Calculated properties

- orthorhombic CaYAl₈ [Cmmm], +1.2% uniaxial strain along [010]: LDA density of states within about 0.2 eV of the Fermi level 0.469 states/eV per atom, energy relative to the unstrained cell 0.595 meV/atom, uniaxial stress, positive in tension 1.046 GPa
- Ruddlesden-Popper Sr₂ZrO₄, +1% uniaxial strain along [110], other dimensions held: PBEsol energy relative to the unstrained cell 0.872 meV/atom, uniaxial stress, positive in tension 2.031 GPa
- monoclinic Hf₂Zr₂Se₅Te₃ [Pm], +1.2% biaxial strain in the (100) plane: PBE+D3(BJ) density of states within about 0.4 eV of the Fermi level 0.216 states/eV per atom, energy relative to the unstrained cell 1.640 meV/atom, mean in-plane stress, positive in tension 0.871 GPa
- tetragonal PtS: r²SCAN lattice constant a 3.496 Å, lattice constant c 6.111 Å, density 10.10 g/cm³, mean distance to the nearest neighbour 2.322 Å, shortest distance from Pt to its first shell of neighbours 2.322 Å, longest distance from Pt to its first shell of neighbours 2.322 Å [experiment: a = 3.47, c = 6.11 Å (cooperite, 298 K, X-ray diffraction), density 10.04 g/cm³ (298 K)]
- Sr2ZrTiO6 [P4/mbm]: PBEsol density 5.362 g/cm³, mean distance to the nearest neighbour 2.113 Å, lattice constant a 5.613 Å, lattice constant c 8.065 Å
- monoclinic Ga₃P₂As [Cc], -2% biaxial strain in the (001) plane: PBEsol theoretical smallest direct gap 1.451 eV
- orthorhombic Sr₂Cu₂SiGe [Pmm2]: PET-MAD-S 1.6 (machine-learned potential) volume 23.0 Å³/atom
- tetragonal MoTiN₂ [P4/mmm]: PBE (remark: without LO-TO splitting) highest zone-center phonon 495 cm-1
- orthorhombic GdScO₃, +3% uniaxial strain along [100]: PBE magnetic moment 1.40 μB/atom
- trigonal PbSi₅C₅Sn [P3m1], at 4 GPa: vdW-DF-C09 theoretical band gap 0.00 eV
- monoclinic LiBaB₃S₆ [Cc]: PET-OMat-S (machine-learned potential) volume 23.4 Å³/atom [experiment: volume 22.00 Å³/atom (diffraction)]
- tetragonal Ba₂TiSnO₆ [P4/mmm]: PBE theoretical band gap 2.08 eV
- trigonal Ga₂Al₄N₃Sb₃ [P3m1]: r2SCAN+rVV10 density of states within about 0.4 eV of the Fermi level 0.266 states/eV per atom
- trigonal AuGaSe₂ [P3m1]: PBE+D3(BJ)+SOC density of states within about 0.2 eV of the Fermi level 0.263 states/eV per atom, mean Fermi velocity 3.467 10⁵ m/s
- orthorhombic LaGaSe₃ [Imma]: PBE+D3(BJ) (remark: doubtful: it includes the strain energy of another functional's geometry) formation energy -1.14 eV/atom
- monoclinic Hf₅SnN₆ [C2/m]: vdW-DF-cx density of states within about 0.4 eV of the Fermi level 0.278 states/eV per atom
- hexagonal LiRuN [P6₃mc]: SevenNet-0 (machine-learned potential) formation energy -0.13 eV/atom
- monoclinic CsVAs₂O₈ [C2/m]: PBE+U formation energy -1.93 eV/atom
- monoclinic V₃Mn₃Sn₂ [Pm], at 7.5 GPa: PBEsol magnetic moment 0.40 μB/atom
- monoclinic Ge₂Sb₂S₅ [Cm], +1% biaxial strain in the (001) plane: HSE06@PBE theoretical band gap 0.51 eV
- BaCuInH6 [F-43m]: revTPSS density of states within about 0.2 eV of the Fermi level 0.120 states/eV per atom
- Re3Fe3Pt2 [Amm2]: MACE-MPA-0 (machine-learned potential) formation energy -0.07 eV/atom
- trigonal InAlAsSb [P3m1]: PBEsol density 4.899 g/cm³, mean distance to the nearest neighbour 2.561 Å, lattice constant a 4.322 Å, lattice constant c 7.091 Å, mean distance from the As site to its 4 nearest neighbours 2.604 Å
- orthorhombic Nb₂O₅ [Cmmm]: PBEsol hole mass (harmonic mean over directions) 1.977 m_e